| formula | space group | system | theory | remark | result | observed |
|---|---|---|---|---|---|---|
| Sr2Fe2OSe2F2 | I4/mmm | neutral V(Sr), 36-atom cell | DFT-r2SCAN | - | mean radial shift ⟨Δr⟩ of the defect's first neighbours (negative if inward) 0.231 Å; maximum host-atom displacement 0.239 Å | - |
| B20 CoSi | - | Ti(Co), 1 in 16 | OFR2 | doubtful | substitution energy 1.78 eV | - |
| Ca-Pd-Au compound Ca2Pd3Au | R-3m | neutral H(i), 24-atom cell | DFT-r2SCAN | - | average DOS within approximately ±0.4 eV of the Fermi level 0.384 states/eV per atom | - |
| GaAlNAs | Pmn2_1 | (110) surface plane, 12.6 Å film | PBEsol+D3(BJ) | doubtful: it includes the strain energy of another functional's geometry | γ_surf 1.31 J/m² | - |
| Co-Ni-Ag compound Co2NiAg | I4/mmm | (100) surface plane, 3.6 Å film | DFT-PBEsol | - | total magnetic moment per atom 1.07 Bohr magnetons per atom | - |
| GeS2 | P42/nmc | - | MACE-MPA-0+D3(BJ) (machine-learned potential) | - | average volume per atom 22.0 Å³/atom | GeS2 (I-42d): volume 22.88 Å³/atom (diffraction) |
| Sc-Ti-Ni compound ScTiNi2 | P4/mmm | (110) surface plane, 8.5 Å film | DFT (LDA) | doubtful: it includes the strain energy of another functional's geometry | γ_surf 1.72 J/m² | - |
| CaCoF4 (calcium cobalt fluoride) | I4_1/a | (101) surface plane, 9.4 Å film | DFT-HSE06 | - | ⟨dNN⟩ 2.037 Å; extent of the slab's atomic coordinates along the surface normal 8.625 Å; shortest nearest-neighbor distance 1.968 Å | - |
| Ti4AlSiN2 | P-6m2 | - | DFT-PBEsol | - | average volume per atom 12.4 Å³/atom | - |
| Co-Ni-Cu compound CoNi2Cu2 | P-3m1 | (10-10) surface plane, 8.6 Å film | DFT-PBEsol | - | total magnetic moment per atom 0.60 Bohr magnetons per atom | - |
| FeNi6Ge | P4/mmm | Mn substituting for Fe, 1 in 4 | DFT-PBEsol | - | average DOS within approximately ±0.4 eV of the Fermi level 0.838 states/eV per atom; spin polarisation of the electronic states near the Fermi level -21.30 %; net μ_spin per cell 20.71 μ_B; highest spin magnetic moment among all atomic sites 3.065 μ_B | - |
| GeSeO | P31 | - | OFR2 | - | enthalpy of formation -0.82 eV atom⁻¹ | - |
| Pd4Cu5 | Immm | (001) surface, 10.6 Å film | DFT-HSE06 | - | computed energy gap 0.00 eV | - |
| Mo2Si3C5 | Imm2 | - | MACE-MPA-0 (machine-learned potential) | - | bulk modulus B0 160 GPa | - |
| Pb4SnS4Se | Imm2 | (010) surface plane, 8.9 Å film | HISS+SOC | - | computed energy gap 1.08 eV | - |
| Ta-W-Mo compound Ta2WMo2 | Fmm2 | (010) surface plane, 4.6 Å film | DFT-HSE06 | - | computed energy gap 0.00 eV | - |
| WRu2 | I41/amd | (001) surface, 17.6 Å film | rev-vdW-DF2 | - | average DOS within approximately ±0.2 eV of the Fermi level 0.859 states/eV per atom | - |
| La8Ge5Sn | I-4 | neutral V(La) (3-fold site), 28-atom cell, from the pure elements | r²SCAN+D3(BJ)-ATM+SOC | doubtful: it includes the strain energy of another functional's geometry | formation enthalpy 3.86 eV | - |
| Mg-La-Y compound Mg5La2Y | I4/mmm | (110) surface plane, 10.3 Å film | DFT-r2SCAN | - | γ_surf 0.87 J/m² | - |
| CrPO4F | C2/c | neutral P(i), 28-atom cell | DFT (LDA) | - | computed widest gap in the density of states around EF 0.431 eV; computed energy separation between the highest filled and lowest empty states 0.431 eV | - |
| Rb2LiRhBr6 (rubidium lithium rhodium bromide) | P-3m1 | - | r²SCAN+rVV10 | - | enthalpy of formation -1.59 eV atom⁻¹ | - |
| GdVO3 (gadolinium vanadium oxide) | Pnma | (100) surface plane, 11.2 Å film | DFT-HSE06 | not the ground state; doubtful: it includes the strain energy of another functional's geometry | γ_surf 1.35 J/m² | - |
| Y-Zn-In compound YZnIn2 | P4/mmm | neutral V(In), 32-atom cell | DFT-r2SCAN | - | mean radial shift ⟨Δr⟩ of the defect's first neighbours (negative if inward) -0.056 Å; maximum host-atom displacement 0.204 Å | - |
| NaCuS | P63/mmc | neutral O interstitial, 24-atom cell | DFT-HSE06 | - | computed widest gap in the density of states around EF 1.588 eV; computed energy separation between the highest filled and lowest empty states 1.588 eV | - |
| Sr-Au-Zn compound SrAuZn3 | I4mm | (100) surface plane, 4.3 Å film | HISS | doubtful | average DOS within approximately ±0.2 eV of the Fermi level 0.285 states/eV per atom | - |
| PdAgS4 (palladium silver sulfide) | P2/c | (010) surface plane, 7.7 Å film | DFT-r2SCAN | - | workfunction 5.26 eV | - |
| C11b Cr2Al | - | Be(Al), 1 in 9 | LAK | - | average DOS within approximately ±0.4 eV of the Fermi level 0.683 states/eV per atom | - |
| Zr2WGe2 (zirconium tungsten germanide) | P4/mbm | (100) surface plane, 6.8 Å film | BLYP | - | computed energy gap 0.00 eV | - |
| Zr-Au-Al compound Zr2AuAl2 | C2/m | Cd(Au), 1 in 6 | SevenNet-0 (machine-learned potential) | - | substitution energy 1.36 eV | - |
| Zr2Pt2TeS2Se5 | Pm | - | DFT-HSE06 | doubtful: it includes the strain energy of another functional's geometry | enthalpy of formation -0.91 eV atom⁻¹ | - |
| LaBiO4 | C2/c | (001) surface, 6.2 Å film | DFT-r2SCAN | - | computed energy gap 1.24 eV | - |
| PbCd3Se4 | Pm | - | DFT-r2SCAN | - | enthalpy of formation -0.66 eV atom⁻¹ | - |